Computed values

With HSE06, we obtain for monoclinic Zr(BO3)F [P21/m] a calculated smallest direct gap of 5.69 eV and a ρ of 3.46 g/cm³.
With HSE06, we obtain for TlBiO2 [P2] a calculated smallest direct gap of 1.62 eV, a ρ of 8.08 g/cm³ and a decomposition energy (negative if stable) of 35 meV/atom.
With HSE06, we obtain for tetragonal ThTiO4 [I41/a] a calculated smallest direct gap of 5.56 eV.
With r2SCAN+rVV10, we obtain for trigonal Pb2InSe2I [P3m1] a calculated smallest direct gap of 0.50 eV.
Calculations on monoclinic MgCd2TeO6 [P21/c] with HSE06 yield a calculated smallest direct gap of 3.35 eV.
With HSE06, we obtain for orthorhombic KZnScS3 [Cmcm] a calculated smallest direct gap of 3.25 eV.
Calculations on trigonal CsHgBr3 [P3121] with HSE06 yield a calculated smallest direct gap of 2.40 eV. Measurements on CsHgBr3 (trigonal noncentrosymmetric, P32) find a band gap of 3.0 eV (powder, UV-vis diffuse reflectance).
With HSE06, we obtain for BiNbO4 [C2/c] a calculated smallest direct gap of 3.86 eV, a ρ of 7.75 g/cm³ and a decomposition energy (negative if stable) of 29 meV/atom. Experiment gives BiNbO4 (phase not stated) a density of 7.297 g/cm³ (from XRD lattice parameters). Experiment gives BiNbO4 (P-1) an optical gap of 3.36 eV (at an unstated temperature, by diffuse reflectance, on a polycrystal).
With HSE06, we obtain for orthorhombic ordered Mg0.75Zn0.25O [Cmmm] a calculated smallest direct gap of 5.34 eV, a ρ of 4.47 g/cm³ and a decomposition energy (negative if stable) of 30 meV/atom.
Calculations on orthorhombic Na2RuONCl5 [Pmn21] with r2SCANh yield a calculated smallest direct gap of 3.22 eV and a ρ of 2.62 g/cm³.
Calculations on SbOCl [P21/m] with r2SCAN+D4 yield a calculated smallest direct gap of 2.68 eV.
With r²SCAN, we obtain for Li3AgCr2O8 [P-4] (no spin) a calculated smallest direct gap of 2.25 eV.
With HSE06, we obtain for monoclinic ordered Cd0.5Zn0.5PS3 [C2] a calculated smallest direct gap of 3.55 eV.
With HSE06, we obtain for rhombohedral Ba15Be4O12Te7 [R-3m] a calculated smallest direct gap of 3.38 eV.
With HSE06, we obtain for tetragonal CsTlF4 [P4/mmm] a calculated smallest direct gap of 5.41 eV.
Calculations on tetragonal barium hydride chloride (BaHCl) [P4/nmm] with HSE06 yield a calculated smallest direct gap of 4.46 eV.
Calculations on orthorhombic cesium molybdenyl iodate (CsMoO3(IO3)) [Pna21] with HSE06 yield a calculated smallest direct gap of 3.80 eV. When it is measured, the band gap is 3.1 eV (approximate).
With HSE06, we obtain for orthorhombic aurous sulfate (Au2SO4) [Ccce] a calculated smallest direct gap of 2.43 eV.
Calculations on rhombohedral ordered InSiTe1.5Se1.5 [R3] with HSE06 yield a calculated smallest direct gap of 0.87 eV.
Calculations on tetragonal BeScF5 [I-4] with HSE06 yield a calculated smallest direct gap of 9.23 eV.
Calculations on AgAlCl4 [Pc] with HSE06 yield a calculated smallest direct gap of 5.14 eV.
Calculations on tetragonal Ba3Zr2Te3S4 [I4/mmm] with HSE06 yield a calculated smallest direct gap of 0.79 eV.
With HSE06, we obtain for trigonal antimony(III) iodide a calculated smallest direct gap of 2.62 eV and a bandgap calculated with spin–orbit coupling (SOC) of 2.18 eV. As measured, SbI3 (R-3) has a band gap of 2.2 eV and a band gap of 2.3 eV.
Calculations on orthorhombic NaSnI3 [Imm2] with r2SCAN+rVV10 yield a calculated smallest direct gap of 1.82 eV.